CaNd3O4Se2Br [Amm2] by r2SCAN+rVV10 → formation enthalpy -3.0 eV/atom
irarsite (IrAsS) [P2₁3] by r²SCAN → formation enthalpy -0.7 eV/atom
In₅P₃S₃ [Pmm2] by r2SCAN+rVV10 → formation enthalpy -0.5 eV/atom
BaRhBi₂ [Cmcm] by GGA-PBEsol → formation enthalpy -0.6 eV/atom
DyAgHg [P63/mmc] by r²SCAN → formation enthalpy -0.4 eV/atom
CaMn2SnO6 [R3] by r2SCAN+U → formation enthalpy -2.3 eV/atom
NaNi₂Ge [P6₃/mmc] by r²SCAN → formation enthalpy -0.1 eV/atom
sodium ferrate(IV) [P-1] by r2SCAN+U → formation enthalpy -1.6 eV/atom
Bi₂GeO₅ [Cmc2₁] by HSE → formation enthalpy -1.4 eV/atom
Cu₂MgSiSeS₃ [Pmn2₁] by r2SCAN+rVV10 → formation enthalpy -0.8 eV/atom
LiIn₃Sb₂Te₂ [P-4m2] by r2SCAN+rVV10 → formation enthalpy -0.5 eV/atom
Sr₃ZnGa [Cmcm] by r2SCAN+rVV10 → formation enthalpy -0.3 eV/atom
Zr₃ON [C2/m] by r²SCAN → formation enthalpy -1.9 eV/atom
Tb₂PtAl₆Si₄ [R-3m] by r²SCAN → formation enthalpy -0.6 eV/atom
Ti₄ZnN₂ [P6₃/mmc] by r²SCAN → formation enthalpy -1.2 eV/atom
Ba2InO4 [I4/mmm] by r2SCAN+rVV10 → formation enthalpy -2.4 eV/atom
Ca₄Mg₃H₁₄ [P-62m] by r2SCAN+rVV10 → formation enthalpy -0.5 eV/atom
Ag₂Au₂In [C2/c] by r²SCAN → formation enthalpy -0.1 eV/atom
Mn₃As [Cmcm] by r²SCAN → formation enthalpy -0.3 eV/atom
full-Heusler Cu₂MnSn by r²SCAN → formation enthalpy 0.0 eV/atom
monoclinic Li2ZrO3 [C2/c] by PBE0 → formation enthalpy -2.9 eV/atom; vs measured: formation enthalpy -1777 kJ/mol (298.15 K, isoperibol solution calorimetry)
Li₃Ga₂ [R-3m] by r²SCAN → formation enthalpy -0.4 eV/atom
AgCuHgGeTe₄ [I-4] by r2SCAN+rVV10 → formation enthalpy -0.1 eV/atom
ZnTiNb2O8 [P2] by r²SCAN → formation enthalpy -2.8 eV/atom
monoclinic strontium aluminosilicate [C2/c] by r²SCAN → formation enthalpy -3.3 eV/atom
In₂AlBi₃ [I-4m2] by r2SCAN+rVV10 → formation enthalpy 0.0 eV/atom
Bi24B2O39 [P1] by r2SCANh → formation enthalpy -1.3 eV/atom
CePd₂Al₃ [P6/mmm] by r²SCAN → formation enthalpy -0.9 eV/atom
SrSn₃Se₄ [Pm] by optB86b-vdW → formation enthalpy -0.9 eV/atom
anticotunnite caesium sulphide by r2SCAN+U+rVV10 → formation enthalpy -1.3 eV/atom; vs measured: formation enthalpy -359.8 kJ/mol (single crystal, 298 K)
hafnium tungstate [C2/m] by r2SCAN+rVV10 → formation enthalpy -2.7 eV/atom
ScAlCO [R-3m] by r²SCAN → formation enthalpy -1.9 eV/atom